First-principles data

formula; space group; system; expt.; theory; remark; volume [Å³ per atom]
Hg3Te2Cl2; I213; -; volume = 29.01 Å³/atom (diffraction); SevenNet-l3i5 (machine-learned potential); -; 32.5
Mo3Mn; Cmmm; -; -; HSE03; doubtful; 15.5
orthorhombic Mg2OS; Pmmn, no. 59; -; -; HISS; -; 13.7
cubic Ra2LaRuO6; Fm-3m, no. 225; -; -; r2SCAN meta-GGA; not the ground state; 16.2
orthorhombic HfSn3Zr4N2; Fmmm, no. 69; -; -; MACE-MPA-0 (machine-learned potential); -; 20.0
Ca2PdNiZn; Imm2; -1.5% biaxial strain in the (001) plane; -; HSE12s; -; 20.4
monoclinic Rh2Co3Ni; C2/m, no. 12; -1% axial strain in the [001] direction; -; r2SCAN meta-GGA; -; 12.0
tetragonal TiAuIn2; P4/mmm, no. 123; -; -; DFT-LDA; -; 18.2
rhombohedral In2Al2As3Sb; R3m, no. 160; +1% axial strain in the [1-100] direction; -; rev-vdW-DF2; -; 28.2
TiCu2Al; Fm-3m; -0.8% biaxial strain in the (001) plane; unstrained TiCu2Al (Fm-3m): volume = 13.66 Å³/atom (diffraction); r2SCAN meta-GGA; -; 13.3
SnZr3STe7; P3m1; -; -; rev-vdW-DF2; -; 30.8
FeCr2S4; C2/m; -; FeCr2S4 (Fd-3m): volume = 17.83 Å³/atom (diffraction); DFT (PBEsol); -; 12.9
tetragonal Ti2FeIr2PtAl2; P-4m2, no. 115; -; -; r2SCAN meta-GGA; -; 14.0
CdMgZn2Te4; I-4; -; -; DFT (PBEsol); -; 30.7
SrCaRh4Sn4; Cmmm; +3% uniaxial strain along [001]; -; PET-OMAD-S (machine-learned potential); -; 21.8
monoclinic AsTe2; C2/m, no. 12; -; -; r2SCAN+D4; -; 29.6
hexagonal CdS; P63mc, no. 186; under an applied pressure of 6 GPa; CdS (F-43m) at ambient pressure: volume = 24.81 Å³/atom (diffraction); DFT (PBEsol); -; 22.8
monoclinic SrLa2O4; C2/m, no. 12; -; -; vdW-DF-C09; -; 17.5
triclinic Cd2Hg4TeS3Se2; P1, no. 1; -; -; r2SCAN meta-GGA; -; 28.4
orthorhombic Mg2GaPN4; Pmn21, no. 31; -; -; PET-OMat-S (machine-learned potential); -; 11.3
CsCl-type RhIn; Pm-3m, no. 221; ε_biax = +1.6% in the (110) plane; unstrained RhIn (Pm-3m): volume = 16.32 Å³/atom (diffraction); SCAN; -; 16.5
cubic HfScZnGa; F-43m, no. 216; -; -; HSE06 hybrid DFT; -; 18.3
orthorhombic FrHO; Cmc21, no. 36; -; -; r2SCAN+D3(BJ)+SOC; -; 19.4
rhombohedral BaAuNiGa; R3m, no. 160; -; -; r2SCAN meta-GGA; -; 23.7